Simulation summary

Q: What does r2SCAN give for HfVZn2 [No. 166]?
A: The largest local moment is 2.50 μ_B, the magnetisation μ_0M is 0.00 T and the magnitude of the spin polarization at the Fermi level is 0.00 %.

Q: What does r2SCAN give for LuVSi [P-62m]?
A: The largest local moment is 2.16 μ_B, the magnetisation μ_0M is 0.00 T, the magnitude of the spin polarization at the Fermi level is 0.00 % and the energy by which FM order is favored over the best competing order is -160 meV per magnetic atom.

Task: estimate the r2SCAN result for CoNi2Ge2 [No. 57].
Answer: largest local moment 1.07 μ_B, magnetisation μ_0M 0.00 T, magnitude of the spin polarization at the Fermi level 0.00 % and energy by which FM order is favored over the best competing order -42.4 meV per magnetic atom

Q: What does r2SCAN give for K4FeTe3 [No. 198]?
A: The largest local moment is 3.30 μ_B, the magnetisation μ_0M is 0.00 T and the energy by which FM order is favored over the best competing order is -1 meV per magnetic atom.

Task: estimate the r2SCAN result for KTiCd5 [No. 156].
Answer: largest local moment 0.82 μ_B, magnetisation μ_0M 0.00 T and magnitude of the spin polarization at the Fermi level 1 %

Q: What does r2SCAN give for CaCuNiTe3 [No. 11] (remark: the magnetic order is undecided)?
A: The largest local moment is 0.24 μ_B, the magnetisation μ_0M is 0.01 T, the magnitude of the spin polarization at the Fermi level is 8 % and the energy by which FM order is favored over the best competing order is 0.0 meV per magnetic atom.

Q: What does r2SCAN+rVV10 give for PtSeO5 [No. 2]?
A: The largest local moment is 0.31 μ_B, the magnetisation μ_0M is 0.00 T and the energy by which FM order is favored over the best competing order is -1 meV per magnetic atom.

Q: What does r2SCAN give for copper(II) chloride (CuCl2) [No. 88]?
A: The largest local moment is 0.58 μ_B, the magnetisation μ_0M is 0.18 T and the energy by which FM order is favored over the best competing order is 4 meV per magnetic atom.
In experiments on CuCl2 (monoclinic layered, C2/m), the ordered moment is 0.5 μB (for Cu, 2 K, neutron powder diffraction).

Task: estimate the r2SCAN result for Ni2Pd3Cu2Ag [No. 115].
Answer: largest local moment 0.95 μ_B, magnetisation μ_0M 0.25 T, magnitude of the spin polarization at the Fermi level 57 % and energy by which FM order is favored over the best competing order 28 meV per magnetic atom

Task: estimate the r2SCAN result for Fe3TcO8 [C2].
Answer: largest local moment 3.62 μ_B, magnetisation μ_0M 0.00 T and energy by which FM order is favored over the best competing order -123 meV per magnetic atom

Q: What does r2SCAN+rVV10 give for CmPS3 [No. 62]?
A: The largest local moment is 6.69 μ_B, the magnetisation μ_0M is 0.00 T and the energy by which FM order is favored over the best competing order is -1.1 meV per magnetic atom.

Q: What does PBEsol give for Co7Al6 [No. 139] (remark: the magnetic order is undecided)?
A: The largest local moment is 1.35 μ_B, the magnetisation μ_0M is 0.00 T, the magnitude of the spin polarization at the Fermi level is 0.00 % and the energy by which FM order is favored over the best competing order is -1 meV per magnetic atom.

Task: estimate the r2SCAN result for SrMnN [No. 63].
Answer: largest local moment 2.97 μ_B, magnetisation μ_0M 0.00 T, magnitude of the spin polarization at the Fermi level 0.00 % and energy by which FM order is favored over the best competing order -159 meV per magnetic atom

Task: estimate the r2SCAN result for TiVN2 [No. 13].
Answer: largest local moment 1.40 μ_B, magnetisation μ_0M 0.00 T, magnitude of the spin polarization at the Fermi level 0.00 % and energy by which FM order is favored over the best competing order -180 meV per magnetic atom

Q: What does r2SCAN give for La2Cr2B3 [No. 35]?
A: The largest local moment is 2.17 μ_B, the magnetisation μ_0M is 0.02 T, the magnitude of the spin polarization at the Fermi level is 1 % and the energy by which FM order is favored over the best competing order is -197 meV per magnetic atom.

Q: What does r2SCAN+U+rVV10 give for CoTa2O7 [No. 21]?
A: The largest local moment is 0.89 μ_B, the magnetisation μ_0M is 0.00 T and the energy by which FM order is favored over the best competing order is -4 meV per magnetic atom.

Task: estimate the r2SCAN+U result for NiHf2O5 [No. 7].
Answer: largest local moment 1.67 μ_B, magnetisation μ_0M 0.00 T and energy by which FM order is favored over the best competing order -55 meV per magnetic atom

Task: estimate the r2SCAN+U result for Ru2VO4F2 [No. 14].
Answer: largest local moment 1.61 μ_B, magnetisation μ_0M 0.00 T and energy by which FM order is favored over the best competing order -44 meV per magnetic atom

Q: What does r2SCAN+U give for Fe3RuO6 [No. 206] (remark: the magnetic order is undecided)?
A: The largest local moment is 3.92 μ_B and the magnetisation μ_0M is 0.00 T.

Task: estimate the r2SCAN+U result for NaFe2CrOF8 [No. 62].
Answer: largest local moment 3.92 μ_B, magnetisation μ_0M 0.00 T and energy by which FM order is favored over the best competing order -125 meV per magnetic atom

Task: estimate the r2SCAN+rVV10 result for MoMnSb2 [No. 8] (remark: the magnetic order is undecided).
Answer: largest local moment 3.90 μ_B, magnetisation μ_0M 0.49 T, magnitude of the spin polarization at the Fermi level 1 % and energy by which FM order is favored over the best competing order 0.0 meV per magnetic atom

Task: estimate the r2SCAN result for LaYIrO5 [P21] (remark: the magnetic order is undecided).
Answer: largest local moment 0.52 μ_B, magnetisation μ_0M 0.12 T, magnitude of the spin polarization at the Fermi level 100 % and energy by which FM order is favored over the best competing order 3 meV per magnetic atom

Q: What does r2SCAN+U give for lutetium nickelate (LuNiO3) [No. 14]?
A: The largest local moment is 1.49 μ_B, the magnetisation μ_0M is 0.23 T and the energy by which FM order is favored over the best competing order is 24 meV per magnetic atom.
In the lab, it shows an ordered moment of 0.7 μB (monoclinic P21/n, for Ni, smaller-moment Ni site, charge-ordered).

Q: What does r2SCAN+rVV10 give for Mo2MnIr9 [No. 194]?
A: The largest local moment is 3.63 μ_B, the magnetisation μ_0M is 0.24 T, the magnitude of the spin polarization at the Fermi level is 40 % and the energy by which FM order is favored over the best competing order is 14.2 meV per magnetic atom.

Task: estimate the r2SCAN result for RaOs2O6 [No. 19].
Answer: largest local moment 1.14 μ_B and magnetisation μ_0M 0.00 T

Task: estimate the r2SCAN+rVV10 result for Cr2Sn2S5 [No. 164] (remark: the magnetic order is undecided).
Answer: largest local moment 2.74 μ_B, magnetisation μ_0M 0.38 T, magnitude of the spin polarization at the Fermi level 22 % and energy by which FM order is favored over the best competing order 3 meV per magnetic atom

Q: What does r2SCAN give for La2CuSiN4 [No. 11]?
A: The largest local moment is 0.30 μ_B, the magnetisation μ_0M is 0.09 T, the magnitude of the spin polarization at the Fermi level is 99 % and the energy by which FM order is favored over the best competing order is 13 meV per magnetic atom.

Q: What does r2SCAN give for V3W5Cu2 [No. 147] (remark: the magnetic order is undecided)?
A: The largest local moment is 1.88 μ_B, the magnetisation μ_0M is 0.04 T and the magnitude of the spin polarization at the Fermi level is 1 %.

Task: estimate the r2SCAN result for PdNbO4 [No. 13].
Answer: largest local moment 0.54 μ_B, magnetisation μ_0M 0.00 T and energy by which FM order is favored over the best competing order -6 meV per magnetic atom

Q: What does r2SCAN give for Co2Hf2NbN5 [No. 164] (remark: the magnetic order is undecided)?
A: The largest local moment is 1.84 μ_B, the magnetisation μ_0M is 0.37 T, the magnitude of the spin polarization at the Fermi level is 96 % and the energy by which FM order is favored over the best competing order is 1 meV per magnetic atom.

Q: What does r2SCAN+rVV10 give for CuTaF8 [No. 14]?
A: The largest local moment is 1.18 μ_B, the magnetisation μ_0M is 0.00 T and the energy by which FM order is favored over the best competing order is -57 meV per magnetic atom.

Q: What does r2SCAN give for CrGe3 [Pmma]?
A: The largest local moment is 2.96 μ_B, the magnetisation μ_0M is 0.00 T and the magnitude of the spin polarization at the Fermi level is 0.00 %.